Simulation summary

We ran GFN1-xTB (tight binding) on ordered Ge0.2Si0.8 (C2/m, No. 12) and found that its volume is 22.5 Å³ per atom.
When GeNb2SiSb2 (P-4m2, No. 115) is calculated with r²SCAN-L, the volume is 18.8 Å³ per atom.
When Ag2ZnGeTe4 (I-42m, No. 121) is calculated with HSEsol, the volume is 29.6 Å³ per atom.
We ran PBEsol on BaZn2Sn (R-3m, No. 166) and found that its volume is 26.0 Å³ per atom.
When ordered Ag2Te0.5Se0.5 (P4mm, No. 99) is calculated with PBEsol, the volume is 24.4 Å³ per atom.
We ran PET-MAD-S 1.6 (machine-learned potential) on Ba2SrCa (P4mm) and found that its volume is 55.9 Å³ per atom.
When LiIrSe2 (R-3m) (-1.5% biaxial strain in the (11-20) plane) is calculated with r2SCAN, the volume is 18.2 Å³ per atom.
We ran MACE-MPA-0 (machine-learned potential) on RbLiS (P-6m2, No. 187) and found that its volume is 25.9 Å³ per atom. When RbLiS (P4/nmm) is measured, the volume is 23.67 Å³/atom (diffraction).
When Tl2AlH5 (P4/mmm) is calculated with r2SCAN, the volume is 15.7 Å³ per atom.
We ran PBEsol on Pb2AlNbO6 (Fm-3m) and found that its volume is 12.0 Å³ per atom.
We ran LDA on AlB3P2Sb2 (Cmm2, No. 35) (at 12 GPa) and found that its volume is 14.9 Å³ per atom.
When MgCd4Hg3Se8 (P3m1, No. 156) is calculated with N12, the volume is 28.6 Å³ per atom.